Computed values

compound & symmetry & method & remark & result & lab value \\
\hline
Al$_{2}$C & P6$_{3}$/mmc & r²SCAN shifted to the HSE06 gap & - & calculated excess of the optical onset over the energy gap 0.78 eV; threshold energy for direct absorption of 10 per micrometer 1.78 eV; α$_{dir}$(589 nm) 12 per μm; limiting efficiency of a 0.5-micrometre-thick solar cell based on the direct absorption spectrum 5.2 % & - \\
Co2Pt3 & I4/mmm & DFT-r2SCAN & - & imaginary part of the interband dielectric function at 0.5 eV 72; imaginary part of the interband dielectric function at 0.75 eV 53; imaginary part of the interband dielectric function at 1 eV 46; imaginary part of the interband dielectric function at 1.25 eV 38; imaginary part of the interband dielectric function at 1.5 eV 36; imaginary part of the interband dielectric function at 2 eV 25 & - \\
In2Ru2O7 & Fd-3m & DFT-r2SCAN & - & m$_{e}$* 2.90 m0 & - \\
HgP$_{2}$ & P-3m1 & r²SCAN+rVV10 & - & minimum P–P interatomic distance 2.25 Å; minimum Hg–Hg interatomic distance 3.26 Å & - \\
Pr2Fe2O3S2 & I4/mmm & r²SCAN shifted to the HSE06 gap & 4f levels left out & threshold energy for direct absorption of 1 per micrometer 3.24 eV; calculated excess of the optical onset over the energy gap 0.23 eV; threshold energy for direct absorption of 10 per micrometer 3.29 eV; α$_{dir}$(589 nm) 0.00 per μm; limiting efficiency of a 0.5-micrometre-thick solar cell based on the direct absorption spectrum 2.2 % & - \\
I3Cl & Cmc21 & DFT-HSE06 & - & calculated lowest direct bandgap 2.01 eV; calculated band-gap energy (incl. SOC) 1.94 eV; calculated direct band gap with SOC 1.94 eV & - \\
Sr$_{2}$Pd$_{4}$AgGe$_{3}$ & P-4m2 & DFT-r2SCAN & - & B$_{0}$ 92 GPa & - \\
VCo2Ga3 & P4/mmm & DFT-r2SCAN & - & number of 4p electrons per gallium atom in filled states 2.4; mean energy of the filled gallium 4p states measured from the Fermi level -4.29 eV & - \\
NaZn$_{2}$(SO$_{3}$)$_{2}$(OH)·H$_{2}$O & P-1 & r²SCAN+rVV10 shifted to the HSE06 gap & - & threshold energy for direct absorption of 1 per micrometer 6.35 eV; calculated excess of the optical onset over the energy gap 0.13 eV; threshold energy for direct absorption of 10 per micrometer 6.62 eV; α$_{dir}$(589 nm) 0.00 per μm; limiting efficiency of a 0.5-micrometre-thick solar cell based on the direct absorption spectrum 0.0 % & - \\
La$_{2}$EuGe$_{2}$S$_{8}$ & Cc & r²SCAN+rVV10 & - & europium site moment 6.83 Bohr magnetons & - \\
BaCaAu$_{2}$Ga$_{2}$ & P-3m1 & DFT-r2SCAN & - & average partial charge on barium by Bader partitioning 1.31 e; average partial charge on calcium by Bader partitioning 1.40 e; average partial charge on gold by Bader partitioning -1.30 e; average partial charge on gallium by Bader partitioning -0.06 e & - \\
C$_{24}$H$_{24}$N$_{2}$O$_{12}$ & P-1 & r²SCAN+rVV10 shifted to the HSE06 gap & - & calculated excess of the optical onset over the energy gap 0.01 eV; threshold energy for direct absorption of 10 per micrometer 2.17 eV; α$_{dir}$(589 nm) 0.00 per μm; limiting efficiency of a 0.5-micrometre-thick solar cell based on the direct absorption spectrum 10.7 % & - \\
MnPd$_{2}$Zn & P4/mmm & DFT-r2SCAN & - & magnetic moment 1.19 μ_B/atom & - \\
strontium disulfide & Immm & DFT-r2SCAN & - & r2SCAN E$_{g}$ w/o SOC 0.85 eV & SrS2 (C2/c): band gap 2.47 eV (nanostructure, diffuse reflectance) \\
C$_{9}$H$_{14}$O$_{3}$ & P-1 & r²SCAN+rVV10 shifted to the HSE06 gap & - & long-wavelength limit of the optical refractive index n$_{∞}$ 1.65; ε$_{∞}$ 2.72; n at 589 nm 1.68; optical anisotropy Δn in the long-wavelength limit 0.140; optical birefringence at 589 nm 0.155; Abbe number (ν$_{d}$) 28 & - \\
Ca$_{4}$IrIn & P-1 & DFT-r2SCAN & - & formation energy -0.44 eV/atom & - \\
SrAg$_{3}$In$_{2}$ & P6$_{3}$/mmc & DFT-r2SCAN & - & first-neighbor distance r(Ag–In) 2.75 Å; minimum Ag–Ag interatomic distance 3.08 Å; first-neighbor distance r(Sr–In) 3.51 Å & - \\
Mo2Pd4Pt3 & P-1 & DFT-r2SCAN & - & imaginary part of the interband dielectric function at 3 eV 21; imaginary part of the interband dielectric function at 5 eV 6.3 & - \\
KNF$_{5}$ & C2/m & r²SCAN+rVV10 & - & depth of the other spin channel's band edge below the valence band maximum 0.13 eV; absolute difference between majority- and minority-spin CBM energies 4.53 eV & - \\
C10H6BrN3S & P-1 & r²SCAN + SOC & - & valence-band spin splitting 0.00 meV; VB spin-splitting coefficient α 0.00 eV Å; conduction band spin-splitting energy 0.00 meV; linear spin-splitting coefficient of the conduction band 0.00 eV Å & - \\
Ba$_{2}$Ga$_{3}$Bi$_{2}$ & C2/m & r²SCAN+rVV10 & - & ratio of absorption cross-section to particle volume for a small sphere suspended in water at wavelengths of 400 to 700 nm 13 μm²/μm³; ratio of absorption cross-section to particle volume for a small sphere suspended in water at wavelengths of 700 to 1350 nm 4.7 μm²/μm³ & - \\
MgMnPt$_{4}$Al$_{2}$ & R-3m & DFT-r2SCAN & - & magnetic moment 0.56 μ_B/atom & - \\
MgHfPd & P4/nmm & DFT-r2SCAN & - & CIE L* 79; a* -2; CIE 1976 b* coordinate -3; CIELAB chroma C* 3 & - \\
Pb7Cl2F12 & P-6 & r²SCAN shifted to the HSE06 gap & - & threshold energy for direct absorption of 1 per micrometer 5.47 eV; calculated excess of the optical onset over the energy gap 0.08 eV; threshold energy for direct absorption of 10 per micrometer 5.71 eV; α$_{dir}$(589 nm) 0.00 per μm; limiting efficiency of a 0.5-micrometre-thick solar cell based on the direct absorption spectrum 0.0 % & - \\
RbNaTlBi & R3m & r²SCAN+rVV10 shifted to the HSE06 gap & - & calculated excess of the optical onset over the energy gap 0.40 eV; threshold energy for direct absorption of 10 per micrometer 1.20 eV; α$_{dir}$(589 nm) 37 per μm; limiting efficiency of a 0.5-micrometre-thick solar cell based on the direct absorption spectrum 17.2 % & - \\
cesium hexafluorosilicate & Fm-3m & DFT-r2SCAN & - & average partial charge on cesium by Bader partitioning 0.94 e; average partial charge on silicon by Bader partitioning 3.41 e; average partial charge on fluorine by Bader partitioning -0.88 e & - \\
Zr$_{2}$CoIrBi$_{2}$ & Pm & r²SCAN + SOC & - & valence-band spin splitting 0.00 meV; VB spin-splitting coefficient α 0.05 eV Å; conduction band spin-splitting energy 24 meV; linear spin-splitting coefficient of the conduction band 0.27 eV Å & - \\
C$_{32}$H$_{30}$Cl$_{2}$N$_{6}$Pd & C2 & r²SCAN+rVV10 shifted to the HSE06 gap & - & long-wavelength limit of the optical refractive index n$_{∞}$ 1.77; ε$_{∞}$ 3.13; n at 589 nm 1.81; optical anisotropy Δn in the long-wavelength limit 0.143; optical birefringence at 589 nm 0.159; Abbe number (ν$_{d}$) 26 & - \\
Cs$_{3}$Ag$_{2}$SrBr$_{9}$ & P-3m1 & r²SCAN+rVV10 & - & average volume per atom 34.1 Å3/atom & - \\
Sc5Pt4Sn & P4/mmm & DFT-r2SCAN & - & number of 5p electrons per tin atom in filled states 3.1; mean energy of the filled tin 5p states measured from the Fermi level -3.07 eV & - \\
Pd(PO4)(OH) & P-1 & DFT-r2SCAN & - & E_above_hull 0.0 meV per atom; E$_{coh}$ 4.38 eV/atom; mass density 4.35 g/cc & - \\
KAmSe$_{4}$ & P4/nbm & r²SCAN+rVV10 & - & unscreened plasma frequency 0.90 eV; rms band velocity at the Fermi level 1.98 ×10⁵ m/s; ρ·λ 141 ×10⁻¹⁶ Ω m²; lowest Drude plasma frequency 0.11 eV; maximum plasma frequency 1.10 eV; product of resistivity and electron mean free path along the most favourable axis 94.6 ×10⁻¹⁶ Ω m² & - \\